| Formula | Space group | Case | experimental value | Method | Formation energy [eV per atom] |
|---|---|---|---|---|---|
| cubic dimagnesium silicide | - | - | formation enthalpy -67 kJ/mol | PBEsol | -0.2 |
| monoclinic Li2Sn2S3 | C2/m, monoclinic | - | - | r2SCAN+rVV10 | -0.9 |
| monoclinic CrMn8Ni9Al18 | C2/m, monoclinic | - | - | r2SCAN | -0.5 |
| NaCu9Ge4 | I4/mcm | - | - | r2SCAN | 0.0 |
| cubic lead lutetium tantalate | - | - | - | HSE06 | -2.3 |
| monoclinic Ca2Pd2Al | C2/c, monoclinic | - | - | r2SCAN+rVV10 | -0.8 |
| tetragonal Zn8Ga15Ge8SbN32 | I-4, tetragonal | - | - | r2SCANh | -0.4 |
| hexagonal PrZnGe | P6_3/mmc, hexagonal | - | - | r2SCAN | -0.8 |
| orthorhombic Y2CoGe6 | Cmmm, orthorhombic | - | - | r2SCAN | -0.5 |
| ZnWB4C16N16 | P-3m1 | - | - | r2SCAN+rVV10 | 0.2 |
| triclinic Ba7Ti20IrO36 | P1, triclinic | - | - | r2SCAN+U | -2.9 |
| monoclinic Y2IrGe | P2_1/m, monoclinic | - | - | r2SCAN | -0.9 |
| trigonal ScCrTeO6 | P-31c, trigonal | - | - | HSE06 | -2.2 |
| Zn11GeMo12O48 | C2 | no spin | - | r2SCANh | -1.9 |
| tetragonal ordered Ga0.75Al0.25N5O14 | I-4, tetragonal | ISPIN = 1 | - | HSE06+D3 | -0.4 |
| tetragonal Y2Ag3 | I4/mmm, tetragonal | - | - | r2SCAN | -0.3 |
| LaMgRh | Pnma | - | - | r2SCAN | -0.6 |
| Lu3TaO7 | C2221 | - | - | HSE06 | -3.5 |
| Zr2GaC | P63/mmc | - | - | r2SCAN | -0.8 |
| hexagonal Ti4SiN3 | P6_3/mmc, hexagonal | - | - | r2SCAN | -1.6 |
| orthorhombic RbGdHgS3 | Cmcm, orthorhombic | - | - | r2SCAN+rVV10 | -1.5 |
| rhombohedral Rb2TiTe3O12 | R-3m, rhombohedral | - | - | r2SCAN | -1.7 |
| orthorhombic RbSn3As3 | Pnma, orthorhombic | - | - | HSE06 | -0.3 |
| Ti6O2N | P-31m | - | - | r2SCAN | -1.8 |